- trigonal ordered Ge$_{0.25}$Si$_{0.75}$O$_{2}$ (space group P3), ε$_{biax}$ = +2.4% in the (0001) plane: DFT (PBEsol) lattice constant a 5.205 Å, lattice constant c 8.705 Å, density 2.317 g/cm³, mean distance to the nearest neighbour 1.626 Å, shortest distance from Ge to its first shell of neighbours 1.719 Å, longest distance from Ge to its first shell of neighbours 1.738 Å
- monoclinic ordered SnS$_{1.5}$Se$_{0.5}$ (space group Cm): PBE+D3(BJ) lattice constant a 24.39 Å, lattice constant b 3.712 Å, lattice constant c 6.418 Å, density 4.886 g/cm³, mean distance to the nearest neighbour 2.606 Å, β of the conventional cell 105.2 °
- monoclinic SrFeCrF$_{7}$ (space group C2/c): PBE+U lattice constant a 9.367 Å, lattice constant b 9.417 Å, lattice constant c 7.400 Å, β of the conventional cell 125.8 °
- forsterite (magnesium orthosilicate), at a pressure of 5 GPa: r2SCAN meta-GGA lattice constant a 10.01 Å, lattice constant b 5.891 Å, lattice constant c 4.711 Å, density 3.364 g/cm³, mean distance to the nearest neighbour 1.743 Å, shortest distance from Mg to its first shell of neighbours 2.014 Å [observed: Mg2SiO4 (Pnma): a = 10.207, b = 5.98, c = 4.756 Å (298 K, diffraction, on the paper's own axes); Mg2SiO4 (olivine, Pnma) at ambient pressure: density 3.21 g/cm³]
- cubic Ba$_{2}$MnMoO$_{6}$ (space group Fm$\bar{3}$m), at a pressure of 4 GPa: DFT (PBE) lattice constant a 8.088 Å, density 6.548 g/cm³, mean distance to the nearest neighbour 2.148 Å, mean distance from the Mn site to its 6 nearest neighbours 2.091 Å [observed: Ba2MnMoO6 (Fm-3m) at ambient pressure: a = 8.168 Å (295 K, neutron powder diffraction)]
- monoclinic YScAl$_{2}$N$_{4}$ (space group P2/m), ε$_{biax}$ = -0.5% in the (001) plane: DFT-LDA lattice constant a 5.259 Å, lattice constant b 3.079 Å, lattice constant c 5.369 Å, density 4.943 g/cm³, mean distance to the nearest neighbour 2.120 Å, shortest distance from N to its first shell of neighbours 2.068 Å
- SiO2 (space group C2/c), -3% uniaxial strain along [010]: DFT (PBEsol) lattice constant a 8.980 Å, lattice constant b 4.823 Å, lattice constant c 8.748 Å, density 2.292 g/cm³, mean distance to the nearest neighbour 1.615 Å, shortest distance from O to its first shell of neighbours 1.610 Å [observed: unstrained SiO2 (phase not stated): density 2.6 g/cm³ (not fused silica)]
- trigonal ordered In$_{0.75}$Ga$_{0.25}$Se$_{0.5}$S$_{0.5}$ (space group P3m1), at a pressure of 1.5 GPa: PBE+D3(BJ) lattice constant a 3.849 Å, lattice constant c 15.80 Å, density 5.212 g/cm³, mean distance to the nearest neighbour 2.537 Å, shortest distance from Ga to its first shell of neighbours 2.492 Å, longest distance from Ga to its first shell of neighbours 2.607 Å
- SnSi3C2Ge2 (space group Pmm2): DFT (PBEsol) lattice constant a 3.192 Å, lattice constant b 3.792 Å, lattice constant c 10.80 Å, density 4.729 g/cm³, mean distance to the nearest neighbour 2.074 Å
- monoclinic titanium tetrachloride (TiCl$_{4}$) (space group P2/c): PBE+D3(BJ) lattice constant a 6.110 Å, lattice constant b 7.214 Å, lattice constant c 5.912 Å, density 2.541 g/cm³, mean distance to the nearest neighbour 2.256 Å, β of the conventional cell 107.9 ° [observed: TiCl4 (P21/c): density 2.06 g/cm³ (solid state)]
- orthorhombic FeNiB$_{2}$ (space group Amm2): DFT (PBEsol) lattice constant a 2.991 Å, lattice constant b 2.855 Å, lattice constant c 7.271 Å, density 7.284 g/cm³, mean distance to the nearest neighbour 1.951 Å, shortest distance from Fe to its first shell of neighbours 2.090 Å
- RhCu2Al6 (space group C2/m): DFT (PBE) lattice constant a 8.179 Å, lattice constant b 5.942 Å, lattice constant c 6.598 Å, density 4.355 g/cm³, mean distance to the nearest neighbour 2.508 Å, β of the conventional cell 111.2 °